Formula, Symmetry, Case, Functional, Remark, Result, lab value
ScSBr, F-43m, -, DFT-PBEsol, -, density 3.40 g/cm³, -
BaCaH4, "Pmc21, No. 26", -, DFT-HSE06, -, calculated band gap 3.82 eV, -
CaY3H11, "R3m, No. 160", -, DFT-r2SCAN, -, calculated band gap 1.35 eV, -
CrCl2, "P-4m2, No. 115", -, r²SCAN+rVV10, the magnetic order is undecided, largest atomic moment 3.37 μB; magnetisation 0.64 T; size of the spin polarisation at Fermi level 100 %; lead of parallel spins over the best other order 0.0 meV per magnetic atom, "CrCl2 (distorted rutile, Pnnm): ordered moment = 3.86 μB (for Cr)"
WO2Br2, "Pmc21, No. 26", -, DFT-HSE06, -, calculated band gap 2.01 eV, -
rocksalt LaSb, -, -, r²SCAN+rVV10, -, formation energy -1.52 eV per atom, "formation enthalpy = -261.1 kJ/mol (300 K, direct-reaction isoperibol calorimetry)"
LaIrZnAs2, "P4/nmm, No. 129", -, DFT-r2SCAN, -, volume 19.7 Å³ per atom, -
Zr in MFS-type silica with 2 Ge, -, -, our DFT code (PBE-D3), -, binding of CH3CN 123 kJ/mol; density 2.03 g/cm³; largest sphere that passes 4.1 Å, -
Ca2BiI, "R-3m, No. 166", -, r²SCAN+rVV10, -, formation energy -1.36 eV per atom, -
"Si: the Si(001) surface with 2 O and 4 H added, and 2 Si removed, structure 25a27f", -, -, our DFT code (PBEsol), -, energy from the start -4.70 eV, -
4H-SiC with aluminum doping of 10^20.28 cm⁻³ for a growth temperature of 2200 °C and an anion share of 1, -, -, HSE06 defect energies in mass action, -, log10 of the holes per cm³ 19.34; log10 of the solubility per cm³ 20.30; supersaturation -0.0199 eV, -
(20-21)-oriented CaCo3Ru3P4 surface, "P-6m2, No. 187", -, PET-MAD, -, "transition-state energy for splitting N2 by a learned potential, which relaxed the structures 0.33 eV; adsorption energy of whole N2 by a learned potential, which relaxed the structures -1.15 eV; energy of N2's fragments side by side by a learned potential, which relaxed the structures -0.62 eV", -
"BAs–BP alloy (10% BP) doped with Be to 10^18.75 cm⁻³, grown at 900 °C, anion share 0.25 and a hydrogen partial pressure of 10^−3 bar, with a post-growth anneal at 575 °C", -, -, VASP (PBEsol with hybrid band edges), -, log10 of the holes per cm³ 18.75; supersaturation -0.191 eV, -
CaO, -, -, a fit to the RPA's screening (on r²SCAN's bands), -, inverse range of the screening 1.44 Å⁻¹, -
NbICl, F-43m, -, HSE06+D3, -, calculated least direct gap 2.33 eV; density 6.05 g/cm³; energy above competing phases 38 meV/atom, -
Y2SbTe, P4/mmm, -, DFT-r2SCAN, -, density 6.00 g/cm³; energy above competing phases 7 meV/atom; cohesive energy 4.77 eV/atom; states at Fermi level 0.36 per eV per atom, -
cotunnite (PbCl2), "Pnma, No. 62", "ion: Cl, by: vacancy, directions: 3", "r²SCAN+rVV10 (on a learned potential's structures, which DFT didn't relax again where its forces were small, with any size correction from that potential's own relaxations)", -, migration barrier for Cl by vacancies in all three directions 0.35 eV, -
Al10Ga26N36:As, -, -, "HSE06 configuration-coordinate curves (equal parabolas), with PBE+U band edges corrected to HSE06", -, barrier to hole capture 0.118 eV, -
LiSiBO4, "I-4, No. 82", -, DFT-r2SCAN, -, magnetic moment 0.00 μB per atom, -
YAgPo2, P-421m, -, r²SCAN+rVV10, -, density 8.16 g/cm³; energy above competing phases 40 meV/atom; cohesive energy 3.91 eV/atom, -
(110)-oriented Pb2SnClF5 surface, "P4mm, No. 99", -, r²SCAN+rVV10, -, semilocal ionisation energy 6.53 eV; semilocal electron affinity 3.38 eV, -
epsilon-Ti2N, "P42/mnm, No. 136", He(i), DFT-r2SCAN, -, binding energy of one added He atom -3.17 eV; volume that one added He atom takes up 3.0 Å³; change of the cell's net moment with one He atom added 0.00 μB, -
Cd(IO3)2, "Cmc21, No. 36", -, r²SCAN+rVV10, -, formation energy -0.61 eV per atom, -
Rb5GdO4, "P21/m, No. 11", -, DFT-r2SCAN, -, volume 23.1 Å³ per atom, -
ThSnF6, "P21, No. 4", -, DFT-HSE06, -, calculated least direct gap 5.90 eV, -
CaSeO4, "Cmce, No. 64", -, "r²SCAN (on a learned potential's structures, which DFT didn't relax again where its forces were small, with any size correction from that potential's own relaxations)", -, migration barrier for Ca by vacancies 1.16 eV, -
(010)-oriented NaPaO3 surface, "Pnma, No. 62", alternative termination, r²SCAN+rVV10, may be polar, surface energy 1.69 J/m², -
Cs3GaI4, "R3m, No. 160", spin-unpolarized, r²SCAN+rVV10, -, formation energy -1.39 eV per atom, -
(100)-oriented LiSb3O8 surface, "Cmmm, No. 65", -, "DD-RSH-CAM, with the vacuum from r²SCAN+rVV10", -, ionisation energy by DD-RSH-CAM 10.04 eV; electron affinity by DD-RSH-CAM 5.85 eV, -
Li2CdGeS4, "Pmn21, No. 31", -, DFT-r2SCAN, -, formation energy -1.00 eV per atom, -
TaRe2Si2, I4/mmm, interstitial H, DFT-r2SCAN, -, binding energy of one added H atom -0.45 eV; volume that one added H atom takes up 2.5 Å³; change of the cell's net moment with one H atom added 0.00 μB, -
Hf2Br6Cl, P-1, -, vdW-DF-cx, -, magnetic moment 0.00 μB per atom, -